Calculations on Ni3PdC [Pm-3m] with N12 yield a density of states within about 0.2 eV of the Fermi energy of 1.169 states/eV per atom.
With r2SCAN+SOC, we obtain for tetragonal Ti2Ru3Al [P4/mmm, No. 123] a density of states within about 0.2 eV of the Fermi energy of 0.418 states/eV per atom.
Calculations on orthorhombic CuAl2 [Cmcm, No. 63] with HSE06 hybrid DFT yield a density of states within about 0.2 eV of the Fermi energy of 0.297 states/eV per atom.
With DFT (PBEsol), we obtain for orthorhombic Sc2ZrPdCu2Al3 [Amm2, No. 38] a density of states within about 0.2 eV of the Fermi energy of 0.629 states/eV per atom.
Calculations on tetragonal BaZnGa2Al [I-4m2, No. 119] with HSE06 hybrid DFT yield a density of states within about 0.2 eV of the Fermi energy of 0.275 states/eV per atom, an isotropic shear modulus μ (Hill approximation) of 42.50 GPa, a modulus of elasticity (Hill average) of 100.7 GPa, an elastic constant C11 of 104.5 GPa, an elastic constant C12 of 19.23 GPa and an elastic constant C13 of 35.23 GPa.
With WC, we obtain for LuPd2Ge2 [I4/mmm] a density of states within about 0.2 eV of the Fermi energy of 0.497 states/eV per atom.
Calculations on Hf2TiRh [P4/mmm] (on the lattice of Hf2MnRh) with MGGAC yield a density of states within about 0.2 eV of the Fermi energy of 1.015 states/eV per atom and an average v_F of 3.254 10⁵ m/s.
With DFT-LDA, we obtain for cubic W7Ir [Pm-3, No. 200] (remark: doubtful) a density of states within about 0.2 eV of the Fermi energy of 0.618 states/eV per atom.
With DFT-LDA, we obtain for VPtSSe3 [Pm] a density of states within about 0.2 eV of the Fermi energy of 0.451 states/eV per atom, a near-E_F spin polarization of 41.50 % and a maximum local spin moment of 0.919 μ_B.
When Mo (Im-3m) is measured, the product of resistivity and mean free path is 6.2 10⁻¹⁶ Ω m² (film, 295 K, by Fuchs' model, Fuchs-Sondheimer fit of resistivity against thickness). When unstrained Mo (Im-3m) is measured, the plasma energy is 7.5 eV. With DFT (PBEsol), we obtain for bcc Mo (-1.6% biaxial strain in the (110) plane) a density of states within about 0.2 eV of the Fermi energy of 0.626 states/eV per atom, an average v_F of 8.088 10⁵ m/s, an orientationally averaged unscreened plasma frequency of 9.014 eV, an orientation-averaged ρλ product of 5.720 10⁻¹⁶ Ω m², a strain energy per atom of 12.77 meV atom⁻¹ and a ⟨σ_∥⟩ (tension positive) of -8.400 GPa.
Calculations on tetragonal Ag2MnPbTe4 [I-42m, No. 121] with WC yield a density of states within about 0.2 eV of the Fermi energy of 0.460 states/eV per atom, a near-E_F spin polarization of 37.91 % and a maximum local spin moment of 3.963 μ_B.
With BLYP, we obtain for cubic InNiSn [F-43m, No. 216] a density of states within about 0.2 eV of the Fermi energy of 0.453 states/eV per atom and an average v_F of 8.229 10⁵ m/s.
With HSE06 hybrid DFT, we obtain for hexagonal PdCu5 [P-62m, No. 189] a density of states within about 0.2 eV of the Fermi energy of 0.253 states/eV per atom.
With optB86b-vdW, we obtain for rhombohedral La2Rh3Au [R-3m, No. 166] a density of states within about 0.2 eV of the Fermi energy of 0.664 states/eV per atom.
With r2SCAN meta-GGA, we obtain for tetragonal BaMgAl3 [I-4m2, No. 119] (+1% uniaxial strain along [100]) a density of states within about 0.2 eV of the Fermi energy of 0.351 states/eV per atom, a strain energy per atom of 0.567 meV atom⁻¹ and a tension-positive uniaxial stress of 0.738 GPa.
With DFT-LDA, we obtain for rhombohedral ZrTe2 [R-3m, No. 166] a density of states within about 0.2 eV of the Fermi energy of 0.319 states/eV per atom.
With r2SCAN+SOC, we obtain for orthorhombic CaPtPb2O6 [Cmmm, No. 65] (at 7.5 GPa) a density of states within about 0.2 eV of the Fermi energy of 0.121 states/eV per atom.
With DFT-LDA, we obtain for YIrP2 [I-4m2] (on the lattice of YNiP2) a density of states within about 0.2 eV of the Fermi energy of 0.445 states/eV per atom and an average v_F of 4.607 10⁵ m/s.
With r2SCAN+SOC, we obtain for tetragonal NbPt2Ag [P4/mmm, No. 123] a density of states within about 0.2 eV of the Fermi energy of 0.644 states/eV per atom and an average v_F of 3.934 10⁵ m/s.
Calculations on WMoPd4 [P4/mmm] with HISS yield a density of states within about 0.2 eV of the Fermi energy of 0.559 states/eV per atom.
Calculations on cubic Mn2CoGa [F-43m, No. 216] with PBEsol+SOC (remark: doubtful: the run may have ended in a false, metastable or unconverged electronic or spin state) yield a density of states within about 0.2 eV of the Fermi energy of 1.218 states/eV per atom, a maximum local spin moment of 3.100 μ_B and a largest magnitude of the atomic orbital moment μ_L of 0.060 μ_B.
With r2SCAN meta-GGA, we obtain for orthorhombic CaLaAu4 [Imm2, No. 44] a density of states within about 0.2 eV of the Fermi energy of 0.537 states/eV per atom.
With HSE06 hybrid DFT, we obtain for SnAs [P63/mmc] a density of states within about 0.2 eV of the Fermi energy of 0.200 states/eV per atom.
With DFT (PBEsol), we obtain for rhombohedral Mg2Cu3As [R-3m, No. 166] a density of states within about 0.2 eV of the Fermi energy of 0.264 states/eV per atom, an isotropic shear modulus μ (Hill approximation) of 50.11 GPa, a modulus of elasticity (Hill average) of 128.2 GPa, an elastic constant C11 of 172.7 GPa, an elastic constant C12 of 58.03 GPa and an elastic constant C13 of 61.14 GPa.